Simulation summary

Cl₆CrRbV (P3̄1c, No. 163) by PET-OMat-S (machine-learned potential) → E_form -1.55 eV per atom
C16H15 (P-1), at 1 GPa by r2SCAN+D3(BJ) → lattice constant a 8.071 Å, b-axis lattice constant 8.096 Å, lattice constant c 8.734 Å, ρ_calc 1.378 g/cc, mean nearest-neighbor separation 1.158 Å, distance from carbon to the closest atom in its first coordination shell 1.082 Å; vs measured: C16H15 (P-1): a = 8.157, b = 8.816, c = 9.173 Å (single crystal, 100 K, single-crystal X-ray diffraction, on the paper's own axes)
C₂H₆Hg₂O₆S₂ (C2/c, No. 15), at 3 GPa by HSEsol+SOC → effective mass of electrons 0.66 m0
InSc₂Se (R3̄m, No. 166) by PBEsol → lowest optical phonon frequency at Γ (imaginary shown as negative) 99.61 1/cm
C₄Cr₂TaTi (R3̄m, No. 166), lattice fixed to that of ZrTaCr₂C₄ by PBEsol (remark: doubtful) → near-Fermi-level density of states (DOS, window half-width ≈ 0.2 eV) 0.645 states/eV per atom, largest on-site spin moment 1.769 Bohr magnetons
La₃N₂Sn (I4/mmm, No. 139) by MACE-MPA-0 (machine-learned potential) → E_form -1.16 eV per atom
ordered Sc₀.₆₂₅Ga₀.₃₇₅N (Cmm2, No. 35) by PBEsol → mh* (harmonic average over directions) 0.472 m0, energy relative to the P2/m ordering -1.764 meV per atom
CaFe6Ni3As5 (P63/mmc) by PBE → lattice constant a 6.960 Å, lattice constant c 10.63 Å
Pb3ZnSe3Te (Pmm2) by PBEsol (remark: without LO-TO splitting) → highest optical phonon frequency at Γ 187 1/cm
Cs2InH5 (P4/mmm) by LDA → calculated lowest direct band-gap energy E_dir 1.680 eV
WIr2Co (Amm2) by rVV10+SOC → magnetization M 0.15 μB per atom
Ag₁₂Al₅Ga (P6̄2m, No. 189) by MACE-MPA-0 (machine-learned potential) → volume 16.9 Å³ per atom
ordered Cs₀.₇₅Na₀.₂₅Te (Immm, No. 71), uniaxial [001] strain of +0.8% by r2SCAN → volume 50.0 Å³ per atom
Co₄Ir (C2/m, No. 12) by PBEsol → lattice constant a 8.321 Å, b-axis lattice constant 2.553 Å, lattice constant c 6.124 Å, ρ_calc 12.71 g/cc, mean nearest-neighbor separation 2.440 Å, β angle of the conventional unit cell 120.7 degrees
HfSe₂SnTe₂ (C2/m, No. 12) by r2SCAN+rVV10 → calculated electronic band gap 0.00 eV
Ga₂In₄SSe₅ (P3m1, No. 156), uniaxial [11̄00] strain of -2.4% by r2SCAN+D3(BJ) → volume 27.0 Å³ per atom